{"compound": "sodium chromite", "space_group": "#12", "system": "-1.5% uniaxial strain parallel to [001]", "method": "MACE-MPA-0 (machine-learned potential)", "E_strain [meV atom⁻¹]": 1.616, "uniaxial stress (+ tensile, − compressive) [GPa]": -3.203}
{"compound": "high-temperature clinoenstatite (magnesium metasilicate)", "system": "-2% uniaxial strain parallel to [010]", "method": "GGA-PBEsol", "maximum first-shell bond length around magnesium [Å]": 2.256, "average transverse strain [%]": 0.562}
{"compound": "Hf3ZrC3As", "space_group": "#47", "method": "r²SCAN", "enthalpy of formation [eV/atom]": -0.95}
{"compound": "ordered Ca0.2Sr0.8", "space_group": "#166", "method": "GGA-PBEsol", "mean atomic volume [Å³ per atom]": 49.6}
{"compound": "Ga4TeSe2S", "space_group": "#156", "method": "PBE+D3(BJ)", "mean distance to the closest neighbouring atom [Å]": 2.467, "lattice constant a [Å]": 3.812, "unit cell dimension c [Å]": 15.84, "mean bond length between the Ga site and its 4 nearest neighbours [Å]": 2.485}
{"compound": "Cd3Se2Te", "space_group": "#156", "method": "DFT-LDA", "remark": "doubtful: it includes the strain energy of another functional's geometry", "enthalpy of formation [eV/atom]": -0.45}
{"compound": "germanium monosulfide", "space_group": "#160", "method": "MACE-MPA-0 (machine-learned potential)", "mean atomic volume [Å³ per atom]": 21.0, "measured": "GeS (Pnma): volume 20.48 Å³/atom (diffraction)"}
{"compound": "ZrNi4As2 (zirconium nickel arsenide)", "space_group": "#136", "method": "DFT-LDA", "density of states within about 0.4 eV of the Fermi energy [states/eV per atom]": 0.722}
{"compound": "Sc3Y2N5 (scandium yttrium nitride)", "space_group": "#12", "method": "MACE-MPA-0 (machine-learned potential)", "enthalpy of formation [eV/atom]": -1.82}
{"compound": "ordered Mg0.75Zn0.25O", "space_group": "#139", "method": "PBE+D3(BJ)", "softest optical mode frequency at q = 0 (negative if unstable) [cm^-1]": -176.6}
{"compound": "nickel", "method": "r²SCAN", "mean atomic volume [Å³ per atom]": 10.5, "measured": "volume 10.94 Å³/atom (293 K, diffraction)"}
{"compound": "TiHf2NbO8", "space_group": "Cmm2", "system": "+4.5% shear strain between [001] and [100]", "method": "vdW-DF2", "magnetic moment per atom [μB per atom]": 0.08}